First-principles data

According to the Boltzmann equation for a metal (r2SCAN, scaled by Ziman's formula, with PBEsol's spin-orbit correction), orthorhombic In$_2$AuCa (Cmcm) has a phonon-limited resistivity at 77 K by Ziman's formula in r2SCAN, with any correction for spin-orbit coupling of 3.52 μΩ cm.

According to DFT-PBEsol, hexagonal Ni$_3$La$_7$ (P6$_3$mc) has a volume of 26.8 Å³ per atom. Experimentally, Ni3La7 (P63mc) has a volume of 28.83 Å³/atom (diffraction).

At the r2SCAN+rVV10 level, orthorhombic HgGeSe (Cmme) shows a ratio of the second-greatest to the greatest of the three principal plasma energies of 0.84, a share of sunlight that a flat surface absorbs of 43 %, a transmittance of daylight through a film 200 nm thick of 0.00 %, a plasmonic quality −ε1/ε2 at 555 nm of 0.20, a reflectance at 555 nm of 59 % and a contrast of the reflectance between polarisations at 555 nm of 38 points.

At the ensemble Monte Carlo (on r2SCAN's valleys corrected by HSE06) level, tetragonal Ag₂BeSiSe₄ (No. 82) shows a fall of the electrons' velocity between the field of its maximum and twice that field of 28 %, a maximum drift velocity of electrons of 1.75 10⁷ cm/s, a field at which electrons reach 90% of their maximum velocity of 28 kV/cm, an electron mobility along the field by Monte Carlo of 790 cm²/(V s), a field at the electrons' peak velocity of 38 kV/cm and a mean energy of electrons at 100 kV/cm of 0.513 eV.

According to r2SCAN+rVV10, Ag2ZnSiS4 (I-4) has a formation energy of -0.60 eV per atom.

According to r2SCAN linear response, spinel Cr$_2$CuS$_4$ (transition: Curie) has a mean-field Curie temperature by linear response of 446 K, a Curie-Weiss temperature by linear response of 446 K and a magnon bandwidth by linear response of 122 meV. In experiments on Cr2CuS4 (Fd-3m), the Curie-Weiss temperature is 390 K (spinel).

According to r2SCAN+rVV10, tetragonal TlKCl$_4$ (I4$_1$/a) has a theoretical band gap of 2.73 eV.

At the DFT-HSE06 level, cubic CdO (Fm$\bar{3}$m) shows a theoretical band gap of 0.90 eV. In the lab, it shows an optical gap of 2.5 eV (direct).

At the DFT-r2SCAN level, orthorhombic Pd$_2$Se (Pnma) shows a volume of 16.6 Å³ per atom.

According to DFT-r2SCAN, the trigonal Mo$_3$W$_2$Nb$_4$(11$\bar{2}$0) surface (P$\bar{3}$m1) has a work function of 4.55 eV.

According to DFT-r2SCAN, the hexagonal Al$_3$Au$_7$Ca$_2$(10$\bar{1}$0) surface (P$\bar{6}$m2) (remark: perhaps lowered by a distortion) has a surface energy of 0.82 J/m².

According to DFT-HSE06, gamma-Ta$_2$Ba$_4$O$_9$ (P6$_3$/m) has a formation energy of -3.06 eV per atom.